Simulation summary

[DFT (PBEsol)] In4Sb3N (P-43m): density ρ = 6.050 g/cm³, average nearest-neighbor distance ⟨d_NN⟩ = 2.461 Å, a = 6.128 Å, average distance from Sb to its 4 nearest neighbors = 2.815 Å, average distance from N to its 4 nearest neighbors = 2.249 Å
[DFT (PBEsol)] Ta2W (P-3m1, No. 164): density ρ = 17.90 g/cm³, average nearest-neighbor distance ⟨d_NN⟩ = 2.780 Å, a = 4.553 Å, unit-cell parameter c = 2.820 Å, mean Ta-site bond distance (CN = 8) = 2.804 Å
[DFT (PBEsol)] otavite (cadmium carbonate): density ρ = 4.988 g/cm³, average nearest-neighbor distance ⟨d_NN⟩ = 1.493 Å, a = 4.952 Å, unit-cell parameter c = 16.22 Å, average distance from Cd to its 6 nearest neighbors = 2.296 Å [measured: density 5.0265 g/cm³ (otavite, X-ray), a = 4.92, c = 16.298 Å (calcite type (otavite), 299 K, X-ray diffraction)]
[DFT (PBEsol)] SbTi3 (Pm-3n, No. 223): density ρ = 6.440 g/cm³, average nearest-neighbor distance ⟨d_NN⟩ = 2.653 Å, a = 5.153 Å, mean Ti-site bond distance (CN = 14) = 2.994 Å [measured: a = 5.222 Å (A15)]
[DFT (PBEsol)] lead(II) sulfide (PbS) (P63/mmc, No. 194): density ρ = 6.342 g/cm³, average nearest-neighbor distance ⟨d_NN⟩ = 2.853 Å, a = 4.941 Å, unit-cell parameter c = 5.927 Å, mean Pb-site bond distance (CN = 4) = 2.880 Å [measured: PbS (Fm-3m): density 7.5 g/cm³ (300 K)]
[DFT (PBEsol)] AgAl3 (I4/mmm, No. 139): density ρ = 4.769 g/cm³, average nearest-neighbor distance ⟨d_NN⟩ = 2.851 Å, a = 4.031 Å, unit-cell parameter c = 8.090 Å, mean Ag-site bond distance (CN = 12) = 2.854 Å
[DFT (PBEsol)] Ta3Mo (P4/mmm): density ρ = 15.62 g/cm³, average nearest-neighbor distance ⟨d_NN⟩ = 2.804 Å, a = 4.582 Å, unit-cell parameter c = 3.234 Å, mean Ta-site bond distance (CN = 8) = 2.804 Å
[DFT (PBEsol)] Mg2SeTe (Cm, No. 8): density ρ = 3.583 g/cm³, average nearest-neighbor distance ⟨d_NN⟩ = 2.632 Å, a = 16.08 Å, lattice parameter b = 4.403 Å, unit-cell parameter c = 7.577 Å, angle between the a and c axes of the conventional cell = 118.1 deg
[r2SCAN meta-GGA] SiC (P-6m2): density ρ = 3.710 g/cm³, average nearest-neighbor distance ⟨d_NN⟩ = 2.082 Å, a = 2.849 Å, unit-cell parameter c = 2.553 Å, shortest interatomic distance involving Si = 2.082 Å [measured: SiC (α (hexagonal), P63mc): density 3.217 g/cm³]
[DFT (PBEsol)] Ir2PtRh (P4mm, No. 99): density ρ = 20.00 g/cm³, average nearest-neighbor distance ⟨d_NN⟩ = 2.681 Å, a = 2.712 Å, unit-cell parameter c = 7.700 Å, mean Ir-site bond distance (CN = 12) = 2.700 Å
[DFT (PBEsol)] Al2PtRh (P4/mmm, No. 123): density ρ = 10.64 g/cm³, average nearest-neighbor distance ⟨d_NN⟩ = 2.606 Å, a = 3.090 Å, unit-cell parameter c = 5.754 Å, mean Pt-site bond distance (CN = 8) = 2.636 Å
[DFT (PBEsol)] AlB2-type ZrB2 (P6/mmm): density ρ = 6.199 g/cm³, average nearest-neighbor distance ⟨d_NN⟩ = 2.057 Å, a = 3.155 Å, unit-cell parameter c = 3.506 Å, mean Zr-site bond distance (CN = 12) = 2.528 Å [measured: density 6.1 g/cm³ (hexagonal, hP3), a = 3.169, c = 3.532 Å (C32)]
[DFT (PBEsol)] AsLa4P3 (Pm-3m, No. 221): density ρ = 5.533 g/cm³, average nearest-neighbor distance ⟨d_NN⟩ = 3.005 Å, a = 6.010 Å, average distance from P to its 6 nearest neighbors = 3.005 Å, average distance from As to its 6 nearest neighbors = 3.005 Å
[DFT (PBEsol)] AlB2-type yttrium diboride: density ρ = 5.173 g/cm³, average nearest-neighbor distance ⟨d_NN⟩ = 2.156 Å, a = 3.275 Å, unit-cell parameter c = 3.819 Å, mean B-site bond distance (CN = 3) = 1.891 Å [measured: density 5.05 g/cm³ (AlB2 type, calculated from the unit cell), a = 3.3 Å (AlB2 type)]
[DFT (PBEsol)] BiLiSe2 (R-3m, No. 166): density ρ = 6.630 g/cm³, average nearest-neighbor distance ⟨d_NN⟩ = 2.829 Å, a = 4.080 Å, unit-cell parameter c = 19.49 Å, mean Li-site bond distance (CN = 6) = 2.796 Å
[DFT (PBEsol)] MoPdSi2 (P4/mmm, No. 123): density ρ = 7.817 g/cm³, average nearest-neighbor distance ⟨d_NN⟩ = 2.587 Å, a = 3.070 Å, unit-cell parameter c = 5.828 Å, mean Mo-site bond distance (CN = 8) = 2.558 Å
[DFT (PBEsol)] Cd2MgSe3 (I-4m2, No. 119): density ρ = 4.888 g/cm³, average nearest-neighbor distance ⟨d_NN⟩ = 2.604 Å, a = 4.286 Å, unit-cell parameter c = 17.98 Å, mean Se-site bond distance (CN = 4) = 2.615 Å
[rev-vdW-DF2] BN (Fmm2): density ρ = 2.286 g/cm³, average nearest-neighbor distance ⟨d_NN⟩ = 1.450 Å, a = 2.514 Å, lattice parameter b = 6.597 Å, unit-cell parameter c = 4.348 Å, shortest interatomic distance involving B = 1.450 Å [measured: BN (phase not stated): density 2.25 g/cm³ (300 K)]
[DFT (PBEsol)] niobium metal (Nb), -0.75% (001) biaxial strain: density ρ = 8.846 g/cm³, average nearest-neighbor distance ⟨d_NN⟩ = 2.830 Å, shortest Nb–neighbor distance in the first coordination shell = 2.830 Å, longest center-to-vertex distance in the Nb coordination polyhedron = 2.830 Å, out-of-plane strain ε_⊥ for the (001) orientation = 0.886 % [measured: unstrained Nb (Im-3m): density 8.6 g/cm³ (wire)]
[DFT (PBEsol)] MgPd3 (I4/mmm, No. 139): density ρ = 9.537 g/cm³, average nearest-neighbor distance ⟨d_NN⟩ = 2.756 Å, a = 3.937 Å, unit-cell parameter c = 7.717 Å, mean Mg-site bond distance (CN = 12) = 2.766 Å
[DFT (PBEsol)] InN2Sc (P3m1, No. 156): density ρ = 5.274 g/cm³, average nearest-neighbor distance ⟨d_NN⟩ = 2.111 Å, a = 3.535 Å, unit-cell parameter c = 5.463 Å, mean Sc-site bond distance (CN = 4) = 2.103 Å
[r2SCAN meta-GGA] BaCu2Se2 (I4/mmm, No. 139): density ρ = 6.519 g/cm³, average nearest-neighbor distance ⟨d_NN⟩ = 2.680 Å, a = 4.040 Å, unit-cell parameter c = 13.18 Å, mean Se-site bond distance (CN = 4) = 2.503 Å [measured: a = 4.04, c = 13.185 Å (diffraction)]
[DFT (PBEsol)] Nb3V (Fm-3m, No. 225): density ρ = 8.343 g/cm³, average nearest-neighbor distance ⟨d_NN⟩ = 2.772 Å, a = 6.403 Å, average distance from V to its 8 nearest neighbors = 2.772 Å, average distance from Nb to its 8 nearest neighbors = 2.772 Å
[DFT (PBEsol)] CdNTi3 (Pm-3m, No. 221): density ρ = 6.342 g/cm³, average nearest-neighbor distance ⟨d_NN⟩ = 2.239 Å, a = 4.135 Å, mean Ti-site bond distance (CN = 2) = 2.067 Å
[DFT (PBEsol)] SbPS4 (I-4): density ρ = 3.383 g/cm³, average nearest-neighbor distance ⟨d_NN⟩ = 2.169 Å, a = 6.237 Å, unit-cell parameter c = 7.090 Å, mean Sb-site bond distance (CN = 4) = 2.728 Å
[DFT (PBEsol)] RuIr (P-6m2): density ρ = 17.77 g/cm³, average nearest-neighbor distance ⟨d_NN⟩ = 2.663 Å, a = 2.709 Å, unit-cell parameter c = 4.310 Å, mean Ru-site bond distance (CN = 12) = 2.686 Å
[DFT (PBEsol)] L11 CuNi: density ρ = 9.423 g/cm³, average nearest-neighbor distance ⟨d_NN⟩ = 2.472 Å, a = 2.472 Å, unit-cell parameter c = 12.21 Å, mean Ni-site bond distance (CN = 12) = 2.479 Å
[DFT (PBEsol)] ZnIn2 (Fm-3m): density ρ = 7.125 g/cm³, average nearest-neighbor distance ⟨d_NN⟩ = 2.816 Å, a = 6.503 Å, mean Zn-site bond distance (CN = 8) = 2.816 Å
[DFT (PBEsol)] K4SeS (P4/mmm): density ρ = 2.151 g/cm³, average nearest-neighbor distance ⟨d_NN⟩ = 3.205 Å, average distance from S to its 8 nearest neighbors = 3.195 Å, average distance from Se to its 8 nearest neighbors = 3.255 Å
[DFT (PBEsol)] WC-type tungsten mononitride: density ρ = 16.26 g/cm³, average nearest-neighbor distance ⟨d_NN⟩ = 2.185 Å, a = 2.845 Å, unit-cell parameter c = 2.882 Å, mean N-site bond distance (CN = 6) = 2.185 Å [measured: density 15940 kg/m³ (hexagonal), a = 2.893, c = 2.826 Å (hexagonal, WC type (Bh), possibly oxygen-containing)]
[DFT (PBEsol)] CsI4K3 (Pm-3m, No. 221): density ρ = 3.333 g/cm³, average nearest-neighbor distance ⟨d_NN⟩ = 3.614 Å, a = 7.227 Å, average distance from K to its 6 nearest neighbors = 3.614 Å, average distance from Cs to its 6 nearest neighbors = 3.614 Å
[DFT (PBEsol)] rock-salt RbCl (Fm-3m): density ρ = 2.863 g/cm³, average nearest-neighbor distance ⟨d_NN⟩ = 3.273 Å, a = 6.546 Å, mean Rb-site bond distance (CN = 6) = 3.273 Å [measured: density 2.76 g/cm³ (cubic, 298 K), a = 6.58 Å (rock-salt, 298 K)]